First-principles data

LiI (space group No. 164) by rVV10 -> computed energy band gap 3.75 eV [experiment: LiI (Fm-3m): optical gap = 5.94 eV (lowest exciton peak)]
ordered Sr0.25Ca0.75Ge (space group No. 8), +2% uniaxial strain along [100], other dimensions held by HSE06 hybrid DFT -> computed energy band gap 0.00 eV
Cs2TlTaSe4 (space group I-42m) by HSE06 hybrid DFT -> computed energy band gap 3.17 eV
ordered Hg0.5Mg0.5Se (space group No. 26) by HSE06 hybrid DFT -> computed energy band gap 1.60 eV
Mg2Hg2ZnTe5 (space group R3m) by HSE06 hybrid DFT -> computed energy band gap 1.10 eV
SrLaAuSTe2 (space group Cmcm) by HISS -> computed energy band gap 1.69 eV
ZrSSe (space group No. 31) by HSE06 hybrid DFT -> computed energy band gap 1.38 eV [experiment: ZrSSe (alloy, P-3m1): band gap = 1.32 eV (optical absorption)]
YAuSTe (space group No. 166) by vdW-DF2 -> computed energy band gap 1.04 eV